Calculated properties

In2GaSe2S, sheet | PBE0@PBE (remark: doubtful) | ionization potential (IP): 6.77 eV
Ge2N2O, (110)-cut slab, approximately 9 Å thick, with As on the outermost N sites | HSEsol | ionization potential (IP): 5.96 eV
GeSi2 in C2/c, (0 0 1)-oriented surface, 16.2 Å film with H-terminated surfaces | AM05 | ionization potential (IP): 4.26 eV
In2Sc3N5 in C2/m, (1 0 0)-oriented surface, 14.0 Å thick film | rev-vdW-DF2 | ionization potential (IP): 4.09 eV
GeSb2Se2Te2 in R3m, 2D slab, 1L | HSE06 (remark: doubtful) | ionization potential (IP): 4.94 eV
SrH2 in Fm-3m, (3 1 1)-oriented surface, 10.6 Å thick film | PBE | ionization potential (IP): 3.91 eV
ZnO, (10-10)-oriented surface, 8.4 Å thick film | LDA | ionization potential (IP): 6.17 eV [measured: ionisation energy = 8 eV ((10-10) face)]
ZnMg2S3 in P-3m1, (11-20)-oriented surface, 7.3 Å thick film | PBE+D3 | ionization potential (IP): 5.33 eV
GaAl2NP2 in P3m1, (11-20)-oriented surface, 7.3 Å thick film | HSE03 | ionization potential (IP): 5.98 eV
alpha-VNaO3, (0 0 1)-oriented surface, 11.1 Å thick film | LDA | ionization potential (IP): 7.15 eV
CdMgCl2Br2 in Cm, 2D slab, 1L | RPBE+D3 | ionization potential (IP): 7.20 eV
SnSi5 in P3m1, (11-20)-oriented surface, 6.0 Å film with H-terminated surfaces | PBEsol | ionization potential (IP): 4.80 eV